Calculated properties

formula & space group & method & remark & static k value & measured \\
\hline
BaEr2ZnO5 & Pnma & r²SCAN0 & - & 16.9 & static permittivity 16.3 (ceramic, at 9.9 GHz) \\
tetragonal potassium azide & I4/mcm & B3LYP & - & 6.2 & static permittivity 6.9 \\
olivine-type beryllium aluminate & - & r2SCAN meta-GGA & - & 8.8 & static permittivity 8.93 (chrysoberyl) \\
AlSb & F-43m & HSEsol & - & 11.3 & static permittivity 11.22 (298 K) \\
zincochromite (zinc chromite) & - & BLYP & - & 11.7 & - \\
ilmenite-type nickel titanate & - & revPBE & - & 24.1 & static permittivity 17.8 (ceramic, microwave frequency (GHz)) \\
monoclinic sodium hexafluoroaluminate & P21/c & BLYP & - & 7.7 & static permittivity 8.13 (cryolite) \\
Be2(BO3)(OH) & Pbca & revPBE & - & 4.8 & - \\
double perovskite barium magnesium tungstate & - & r2SCAN meta-GGA & - & 20.2 & static permittivity 19 (complex perovskite, at microwave frequency) \\
α′-NaV2O5 & - & DFT (PBE) & - & 11.5 & static permittivity 15 (single crystal, along b, far-infrared interference fringes at 1.2 THz) \\
cubic Ba2CoWO6 & Fm-3m & PBEsol+U & on the crystal relaxed again in that & 20.6 & Ba(Co0.5W0.5)O3 (alloy, Fm-3m): static permittivity 19 (ceramic, microwave frequency) \\
alpha-potassium nitrate & Pnma & revPBE+D3 & - & 4.6 & static permittivity 5 (niter) \\
YAG (YAG) & - & HSE06 hybrid DFT & - & 11.2 & static permittivity 10.8 (garnet, ceramic) \\
monoclinic magnesium thiogallate & C2/c & revPBE & - & 10.3 & - \\
chalcopyrite ZnGeP2 & I-42d & DFT (PBEsol) & - & 13.9 & static permittivity 11.48 (chalcopyrite) \\
cadmium chromium sulfide thiospinel & - & DFT (PBE) & - & 13.4 & static permittivity 9.66 (spinel, 79 K) \\
orthorhombic BaTm2ZnO5 & Pnma & PBE+D3 & - & 19.9 & static permittivity 16.1 (at 9.9 GHz) \\
orthorhombic lead hafnate & Pbam & RPBE & - & 139.0 & static permittivity 390 (300 K, at 100 kHz) \\
NaClO3 & P213 & r²SCAN+D4 & - & 5.0 & static permittivity 5.28 \\
tetragonal lead tungstate & - & PBE0 & - & 31.1 & static permittivity 21.4 (ceramic, microwave frequency) \\
β-cadmium diphosphide & - & PBE0 & - & 9.7 & - \\
hexagonal Cs2W3O9(TeO3) & P63 & r²SCAN+D3 & - & 21.1 & - \\
mullite-type BiMn2O5 & - & r²SCAN+rVV10, with HSE06's ε∞ & - & 25.1 & - \\
cubic BaZrO3 & Pm-3m & r²SCANh & - & 49.5 & static permittivity 43 (perovskite, 298 K) \\